Simulation summary

Q: What does r²SCAN with spin–orbit coupling give for RbNa2SbCl6 (R3)?
A: The Eg (r2SCAN+SOC) is 3.71 eV.

Task: estimate the r²SCAN+rVV10 result for Tl3InBr4 (I4/mmm).
Answer: shortest In–Br bond length 3.28 Å and shortest Tl–Br bond length 3.29 Å

Q: What does r²SCAN give for Sr2Ir4Sn3Ge (P-4m2)?
A: The bare conduction-electron plasma energy Ep is 3.66 eV, the minimum Drude plasma frequency over polarization directions is 1.91 eV, the lowest plasmon excitation energy is 12.86 eV, the −Re(ε)/Im(ε) at a wavelength of 633 nm is 0.32, the solar absorptivity of the opaque material is 40 % and the luminous transmittance of a 10 nm thick film is 31 %.

Task: estimate the r²SCAN result for monoclinic Ta₂Rh₄Zn₃ (C2/m, No. 12).
Answer: mean atoms-in-molecules (AIM) basin volume for Ta 13.1 Å^3, mean atoms-in-molecules (AIM) basin volume for Rh 17.1 Å^3 and mean atoms-in-molecules (AIM) basin volume for Zn 11.9 Å^3

Task: estimate the r²SCAN result for KGaSi3O8 (P-1).
Answer: unsigned quadrupole coupling constant (QCC) of Ga 11.5 MHz and max. NQR freq. (Ga) 5.97 MHz

Q: What does r²SCAN give for rhombohedral Mg₃Ag₄In (R3̄m, No. 166)?
A: The real part of the relative permittivity at 633 nm is -7.4 and the ε″(633 nm) is 23.

Task: estimate the r²SCAN result for Zr6Ru5Pd (Immm).
Answer: shortest Zr–Ru bond length 2.80 Å and shortest Zr–Pd bond length 2.85 Å

Task: estimate the r²SCAN+rVV10 result for tetragonal Cd₄MnTe₅ (I4̄, No. 82).
Answer: shortest Mn–Te bond length 2.72 Å and shortest Cd–Te bond length 2.82 Å

Q: What does r²SCAN give for EuRh3C (Pm-3m)?
A: The Eu 5d orbital occupancy per atom is 1.9, the europium 5d band centre (filled states only, Fermi level at zero) is -2.90 eV, the Eu 4f orbital occupancy per atom is 6.5, the europium 4f band centre (filled states only, Fermi level at zero) is -0.70 eV, the Rh 4d orbital occupancy per atom is 8.1 and the rhodium 4d band centre (filled states only, Fermi level at zero) is -2.49 eV.

Q: What does r²SCAN with spin–orbit coupling give for monoclinic C₃H₇N₄Cl (C2/c, No. 15)?
A: The spin-orbit-induced spin splitting in the valence band is 0.00 meV, the valence-band linear Rashba/Dresselhaus spin-splitting coefficient is 0.00 eV Å, the conduction band spin-splitting energy is 0.00 meV and the coefficient α of the linear-in-k spin splitting in the conduction band is 0.00 eV Å.

Q: What does r²SCAN give for orthorhombic LaPdAu (Cmcm, No. 63)?
A: The CIELAB lightness is 72, the redness (a*) is 0.00, the yellowness (b*) is 7 and the C* is 7.

Task: estimate the r²SCAN result for V10Si6P (P-31m).
Answer: ωp 2.45 eV, RMS Fermi velocity 2.16 ×10⁵ m/s, product of resistivity and mean free path 19.0 ×10⁻¹⁶ Ω m², minimum plasma energy ħω_p 2.43 eV, ħω_p (max) 2.50 eV and best-axis ρλ 18.9 ×10⁻¹⁶ Ω m²

Task: estimate the r²SCAN result for La4AuGa3 (Pmm2).
Answer: mean atoms-in-molecules (AIM) basin volume for La 26.2 Å^3, mean atoms-in-molecules (AIM) basin volume for Au 32.8 Å^3 and mean atoms-in-molecules (AIM) basin volume for Ga 28.6 Å^3

Q: What does r²SCAN+rVV10 shifted to the HSE06 gap give for La2AgScSe5 (Cmc21)?
A: The computed excess of the optical onset over the energy gap is 0.51 eV, the lowest photon energy with direct absorption coefficient α_dir ≥ 10 μm⁻¹ is 2.49 eV, the coefficient of direct absorption for 589 nm light is 6.1 per μm and the limiting efficiency of a 0.5-micrometre-thick solar cell based on the direct absorption spectrum is 18.4 %.

Task: estimate the r²SCAN result for orthorhombic CuScSnSe₃ (Cmcm, No. 63).
Answer: r2SCAN band gap without spin-orbit coupling 0.87 eV

Task: estimate the r²SCAN+U result for trigonal CeMnIrO₆ (P3̄1c, No. 163).
Answer: magnetic moment at the Mn site 4.02 μB, magnetic moment at the Ir site -0.91 μB and magnetic moment at the O site -0.19 μB

Q: What does r²SCAN give for cubic Th₃HgC (Pm3̄m, No. 221)?
A: The PDOS(EF) of thorium 6d orbitals per eV per atom of Th is 0.72, the PDOS(EF) of thorium 5f orbitals per eV per atom of Th is 0.26, the PDOS(EF) of mercury 5d orbitals per eV per atom of Hg is 0.034 and the PDOS(EF) of carbon 2p orbitals per eV per atom of C is 0.079.

Task: estimate the r²SCAN+rVV10 result for orthorhombic Ca₃InBi₂N (Immm, No. 71).
Answer: In 5s orbital occupancy per atom 1.1, indium 5s band centre (filled states only, Fermi level at zero) -5.85 eV, In 5p orbital occupancy per atom 1.6, indium 5p band centre (filled states only, Fermi level at zero) -3.47 eV, Bi 6s orbital occupancy per atom 1.8 and bismuth 6s band centre (filled states only, Fermi level at zero) -10.37 eV

Task: estimate the r²SCAN result for BaZnTeO5 (C2/c).
Answer: Te 5p orbital occupancy per atom 1.2, centroid of the occupied Te 5p PDOS (E_VBM = 0) -5.42 eV, O 2p orbital occupancy per atom 5.2 and centroid of the occupied O 2p PDOS (E_VBM = 0) -2.20 eV

Task: estimate the r²SCAN result for hexagonal KScS₂ (P6₃/mmc, No. 194).
Answer: shortest Sc–S bond length 2.61 Å and shortest K–S bond length 3.14 Å

Task: estimate the HSE result for orthorhombic PbSbO₂I (Cmcm, No. 63).
Answer: computed smallest valence-to-conduction band separation at the same k-point 2.77 eV, computed band gap with SOC 2.34 eV and computed direct band gap with SOC 2.57 eV
Experiment gives PbSbO2I (alloy, I4/mmm) a band gap of 2.48 eV (UV/Vis diffuse reflectance).

Task: estimate the r²SCAN+U+rVV10 result for cubic K₂NaVBr₆ (Fm3̄m, No. 225).
Answer: shortest V–Br bond length 2.53 Å, shortest Na–Br bond length 2.79 Å and shortest K–Br bond length 3.77 Å

Task: estimate the r²SCAN result for Sc6AlAs2 (P-62m).
Answer: ε″ (interband, 0.5 eV) 32, ε″ (interband, 0.75 eV) 24, ε″ (interband, 1 eV) 16, ε″ (interband, 1.25 eV) 16, ε″ (interband, 1.5 eV) 22 and ε″ (interband, 2 eV) 18

Task: estimate the r²SCAN result for tetragonal Ca₂TiO₄ (I4/mmm, No. 139).
Answer: 11 component of the elastic stiffness tensor in Voigt notation 297 GPa, 12 component of the elastic stiffness tensor in Voigt notation 65.5 GPa, 13 component of the elastic stiffness tensor in Voigt notation 95.7 GPa, 33 component of the elastic stiffness tensor in Voigt notation 288 GPa, 44 component of the elastic stiffness tensor in Voigt notation 86.5 GPa and 66 component of the elastic stiffness tensor in Voigt notation 77.9 GPa